Computed values

Crystal	Symmetry	System	measured	Functional	Remark	Result
Pb3S2Se	Immm	-	-	r2SCAN+rVV10	-	theoretical widest gap near the Fermi level 0.478 eV; theoretical gap between filled and empty levels 0.478 eV
Al4TeSe2S	P3m1	Sn-for-Al substitution (Sn_Al) (site 4 of 4), under +0.75% of biaxial strain in the (0001) plane (on the ordered crystal's own axes), 6.25% Sn	-	B3LYP	-	theoretical widest gap near the Fermi level 1.016 eV; theoretical gap between filled and empty levels 0.000 eV
InGa3Se2S2	P3m1	-	-	PBE+D3	-	theoretical widest gap near the Fermi level 1.040 eV; theoretical gap between filled and empty levels 1.040 eV
InGaAs2	P3m1	neutral Ga-on-In antisite, 36-atom cell	Ga0.5In0.5As (alloy): band gap 0.8 eV (polycrystal, 100 K, direct, n = 5e16 to 2.5e18 cm-3, photoconductivity)	hybrid DFT (HSE06)	-	theoretical widest gap near the Fermi level 0.556 eV; theoretical gap between filled and empty levels 0.556 eV
HfTiO4	Pmc21	-	HfTiO4 (orthorhombic, Pbcn): optical gap 3.42 eV (film, annealed, indirect allowed transition, XPS Hf:Ti 0.38:0.62, optical absorption)	hybrid DFT (HSE06)	-	theoretical widest gap near the Fermi level 4.306 eV; theoretical gap between filled and empty levels 4.306 eV
KAlSeTe	Fmmm	Pb substituting for Al, 1 in 8	-	DFT (PBE)	-	theoretical widest gap near the Fermi level 1.537 eV; theoretical gap between filled and empty levels 0.000 eV
SnGeSSe	R3m	-	-	hybrid DFT (HSE06)	-	theoretical widest gap near the Fermi level 0.624 eV; theoretical gap between filled and empty levels 0.624 eV
ZrO2	Pca21	-	ZrO2 (P21/c): band gap 5.5 eV	HSE06@PBE	-	theoretical widest gap near the Fermi level 5.861 eV; theoretical gap between filled and empty levels 5.861 eV
KIF4	Fmmm	-	-	PBE0@PBE	-	theoretical widest gap near the Fermi level 5.236 eV; theoretical gap between filled and empty levels 5.236 eV
MgHgSeTe	R3m	-	-	HSE06@PBE	-	theoretical widest gap near the Fermi level 1.130 eV; theoretical gap between filled and empty levels 1.130 eV
fluorite CaF2	-	neutral native F interstitial (F_i), 24-atom cell	undoped CaF2 (fluorite, Fm-3m): band gap 12.0 eV	rSCAN	-	theoretical widest gap near the Fermi level 7.910 eV; theoretical gap between filled and empty levels 0.000 eV
SiO2	C2	Ga substituting for Si (site 3 of 4), 12.5% Ga	undoped SiO2 (α-quartz, P3121): band gap 8.9 eV	DFT (PBE)	-	theoretical widest gap near the Fermi level 5.116 eV; theoretical gap between filled and empty levels 0.090 eV
Mo2SSe3	P3m1	-	-	hybrid DFT (HSE06)	-	theoretical widest gap near the Fermi level 1.157 eV; theoretical gap between filled and empty levels 1.157 eV
2H-MoS2	-	-	-	DFT (r2SCAN)	-	theoretical widest gap near the Fermi level 0.875 eV; theoretical gap between filled and empty levels 0.875 eV
Ni4TiGeO8	F-43m	-	-	hybrid DFT (HSE06)	not the ground state	theoretical widest gap near the Fermi level 3.680 eV; theoretical gap between filled and empty levels 3.680 eV; largest spin moment on one atom 1.694 μB
ZnO	P42/mnm	F-for-O substitution (F_O), 1 in 16	undoped ZnO (P63mc): band gap 3.2 eV (300 K)	DFT (r2SCAN)	-	theoretical widest gap near the Fermi level 1.123 eV; theoretical gap between filled and empty levels 0.000 eV